First-principles data

When KAg$_3$Mn(CN)$_6$ (P312, no. 149) is calculated with r2SCAN, the cell volume per atom is 19.1 Å^3/atom. As measured, it has a volume of 19.88 Å³/atom (293 K, diffraction). When Au$_6$TeS$_2$ (P4$_2$/nnm, no. 134) is calculated with HSEsol, the cell volume per atom is 27.0 Å^3/atom. We ran r2SCAN on CsCuTiSe3 (Cmcm) and found that its cell volume per atom is 25.4 Å^3/atom. We ran r2SCAN on NaGeH$_3$ (R3m, no. 160) and found that its cell volume per atom is 17.0 Å^3/atom. When MnCl$_2$ (Pnnm, no. 58) is calculated with r2SCAN+U, the cell volume per atom is 22.8 Å^3/atom. We ran PBE on Ti$_2$CP (P6$_3$/mmc, no. 194) and found that its cell volume per atom is 12.6 Å^3/atom. We ran r2SCAN on BaPt(CN)4 (P4/mmm) and found that its cell volume per atom is 21.4 Å^3/atom. When MgMnF$_4$ (P2$_1$/c, no. 14) is calculated with r2SCAN+U+rVV10, the cell volume per atom is 11.8 Å^3/atom.